{"compound": "AgPO3 (silver metaphosphate)", "space_group": "R3, no. 146", "observed": "AgPO3 (P21/c): volume 13.11 Å³/atom (diffraction)", "method": "GGA-PBE", "volume per atom [Å³ per atom]": 44.7}
{"compound": "Cs4C5O11(CO3)", "space_group": "P1, no. 1", "method": "r²SCAN", "theoretical density [g/cm³]": 2.93, "energy relative to the most stable decomposition products [meV atom⁻¹]": 54, "crystal binding energy relative to isolated atoms [eV per atom]": 5.28}
{"compound": "KB3O5", "space_group": "C2/c", "method": "r²SCAN", "volume per atom [Å³ per atom]": 11.6}
{"compound": "manganese cobalt nickel carbide (MnCo2NiC)", "space_group": "P4/mmm, no. 123", "method": "r²SCAN", "E_form [eV per atom]": -0.03}
{"compound": "Ru5B2P", "space_group": "I4/mcm, no. 140", "method": "r²SCAN", "theoretical density [g/cm³]": 10.24, "energy relative to the most stable decomposition products [meV atom⁻¹]": 143, "crystal binding energy relative to isolated atoms [eV per atom]": 6.12, "electronic density of states at the Fermi level N(EF) [per eV per atom]": 0.79}
{"compound": "lanthanum platinum antimonide (La2Pt2Sb)", "space_group": "Cmmm, no. 65", "method": "r²SCAN", "volume per atom [Å³ per atom]": 25.2}
{"compound": "potassium manganese oxide (KMnO2)", "space_group": "I-42d, no. 122", "method": "HSE", "calculated band gap [eV]": 2.27}
{"compound": "lead manganese fluoride (PbMnF4)", "space_group": "Fdd2, no. 43", "method": "PBE+U", "largest local moment [μ_B]": 4.19, "spontaneous magnetization [T]": 0.00, "energy gain of the FM state over the most stable alternative spin configuration [meV per magnetic atom]": -5}
{"compound": "RuReCl6", "space_group": "P-31m", "system": "transition: Néel", "method": "r²SCAN linear response", "Curie-Weiss temperature from linear response [K]": -248}
{"compound": "TbLuCl6", "space_group": "P-6", "method": "vdW-DF-cx", "E_form [eV per atom]": -2.42}
{"compound": "calcium hafnium oxide (Ca2Hf5O12)", "space_group": "P1, no. 1", "system": "no spin", "method": "GGA-PBE", "theoretical density [g/cm³]": 8.01, "crystal binding energy relative to isolated atoms [eV per atom]": 7.24}
{"compound": "thallium silver calcium oxide (TlAgCa2O4)", "space_group": "Cmmm, no. 65", "method": "r²SCAN", "E_form [eV per atom]": -1.88}
{"compound": "NaAlMo2O8 (sodium aluminum molybdate)", "space_group": "C2/c, no. 15", "method": "r²SCAN", "magnetic moment per atom [μ_B/atom]": 0.00}
{"compound": "cesium copper oxide (Cs14Cu11O13)", "space_group": "C2, no. 5", "method": "r²SCAN", "E_form [eV per atom]": -1.07}
{"compound": "NaLu3O4I2", "space_group": "Cmcm, no. 63", "method": "GGA-PBE", "volume per atom [Å³ per atom]": 21.0}
{"compound": "holmium indium oxide (Ho4In2O9)", "space_group": "C2/m, no. 12", "method": "r²SCAN", "E_form [eV per atom]": -3.22}
{"compound": "Sc3TiFe2Si4", "space_group": "Cm", "method": "PET-OMat, harmonic (on a structure that the potential relaxed and DFT didn't)", "MLIP-predicted lowest ω_opt(Γ) (< 0 if imaginary) [cm^-1]": 128, "ω_max(Γ) (MLIP, no LO-TO splitting) [cm^-1]": 445, "lowest cell-doubling zone-boundary phonon frequency (MLIP, imaginary modes shown as negative) [cm^-1]": 70, "largest imaginary phonon frequency from a machine-learning potential (given as negative, 0 if none) [cm^-1]": 0, "MLIP maximum phonon frequency [cm^-1]": 445, "⟨ωph⟩ (ML potential) [cm^-1]": 252}
{"compound": "silver tantalum sulfide (AgTaS3)", "space_group": "Cmcm, no. 63", "observed": "volume 18.39 Å³/atom (diffraction)", "method": "rev-vdW-DF2", "volume per atom [Å³ per atom]": 18.5}
{"compound": "delafossite silver cobalt oxide", "space_group": "R-3m, no. 166", "method": "GGA-PBE", "magnetic moment per atom [μ_B/atom]": 0.00}
{"compound": "AgAuOF2", "space_group": "Pnma, no. 62", "method": "GGA-PBE", "E_form [eV per atom]": -0.70}
{"compound": "hexagonal potassium bismuthide", "space_group": "P63/mmc, no. 194", "observed": "density 2.98 g/cm³ (hexagonal, calculated density)", "method": "HSE", "calculated min. direct gap [eV]": 0.48, "theoretical density [g/cm³]": 2.97, "energy relative to the most stable decomposition products [meV atom⁻¹]": -201}
{"compound": "thallium chromium ruthenium oxide (TlCr2RuO8)", "space_group": "C2/m, no. 12", "method": "r²SCAN", "largest local moment [μ_B]": 0.66, "spontaneous magnetization [T]": 0.00, "energy gain of the FM state over the most stable alternative spin configuration [meV per magnetic atom]": -3}
{"compound": "CuTe2Cl", "space_group": "Pcca, no. 54", "method": "r²SCAN+rVV10", "E_form [eV per atom]": -0.37}
{"compound": "silver palladium chloride (Ag2PdCl5)", "space_group": "P-1, no. 2", "system": "gap: HSE06, wavelength: 589, thickness: 500", "method": "r²SCAN with independent particles and HSE06's gap, where absorption reaches 1 per μm", "remark": "by direct transitions alone, 0.06 eV above the indirect gap", "photon energy at which the absorption coefficient reaches 1 μm⁻¹ [eV]": 0.69}